{"compound": "rhombohedral RbTlS₂O₈", "space_group": "R32, No. 155", "method": "HSE06", "calculated max. energy gap near E_F [eV]": 4.116, "calculated HOMO-LUMO energy gap ΔE_HL [eV]": 3.896}
{"compound": "Cs2Ba3Cu2Sb2S10", "space_group": "P-1", "system": "Br substituting for S (site 1 of 5), 1 in 20", "method": "HSE06", "calculated max. energy gap near E_F [eV]": 1.080, "calculated HOMO-LUMO energy gap ΔE_HL [eV]": 1.080, "total spin magnetic moment of the cell [μB]": 1, "highest spin magnetic moment among all atomic sites [μB]": 0.236}
{"compound": "orthorhombic RbBeCl₃", "space_group": "Cmc2₁, No. 36", "system": "neutral H in an interstitial position, 30-atom supercell", "method": "HSE06", "calculated max. energy gap near E_F [eV]": 4.274, "calculated HOMO-LUMO energy gap ΔE_HL [eV]": 4.274, "total spin magnetic moment of the cell [μB]": 1, "highest spin magnetic moment among all atomic sites [μB]": 0.350}
{"compound": "rhombohedral AcOH", "space_group": "R3̄m, No. 166", "method": "HSE06", "calculated max. energy gap near E_F [eV]": 4.425, "calculated HOMO-LUMO energy gap ΔE_HL [eV]": 4.425}
{"compound": "triclinic P₂S₇", "space_group": "P1̄, No. 2", "system": "Cl dopant on a S site (site 3 of 7), 1 out of 28", "method": "r²SCAN+D4", "calculated max. energy gap near E_F [eV]": 1.059, "calculated HOMO-LUMO energy gap ΔE_HL [eV]": 1.059}
{"compound": "tetragonal VNbW₂O₁₀", "space_group": "P4mm, No. 99", "system": "neutral O vacancy (next to 1 Nb and 1 W), 28-atom supercell", "method": "r²SCAN+rVV10", "calculated max. energy gap near E_F [eV]": 1.852, "calculated HOMO-LUMO energy gap ΔE_HL [eV]": 0.095}
{"compound": "Cd2Zn2SSe3", "space_group": "P3m1", "system": "neutral Zn vacancy (next to 4 Se), 32-atom cell", "method": "HSE06", "calculated max. energy gap near E_F [eV]": 1.915, "calculated HOMO-LUMO energy gap ΔE_HL [eV]": 0.000}
{"compound": "trigonal Cd₆S₂SeTe₃", "space_group": "P3m1, No. 156", "system": "neutral antisite Te on the S sublattice (site 2 of 2), 36-atom supercell", "method": "HSE06", "calculated max. energy gap near E_F [eV]": 1.058, "calculated HOMO-LUMO energy gap ΔE_HL [eV]": 1.058}
{"compound": "orthorhombic Ba₃SiI₂", "space_group": "Fddd, No. 70", "method": "rMS-RPBEl", "calculated max. energy gap near E_F [eV]": 0.458, "calculated HOMO-LUMO energy gap ΔE_HL [eV]": 0.458}
{"compound": "monoclinic MgCrO₄", "space_group": "C2/m, No. 12", "system": "neutral O interstitial, 24-atom supercell", "method": "HSE03", "calculated max. energy gap near E_F [eV]": 2.627, "calculated HOMO-LUMO energy gap ΔE_HL [eV]": 2.627}
{"compound": "trigonal Ga₃Al₃P₄As₂", "space_group": "P3m1, No. 156", "method": "HSE06", "calculated max. energy gap near E_F [eV]": 2.113, "calculated HOMO-LUMO energy gap ΔE_HL [eV]": 2.113}
{"compound": "double perovskite Ba₂MgMoO₆", "method": "DD-RSH-CAM", "calculated max. energy gap near E_F [eV]": 4.374, "calculated HOMO-LUMO energy gap ΔE_HL [eV]": 4.374, "experiment": "band gap 2.7 eV (powder, diffuse reflectance)"}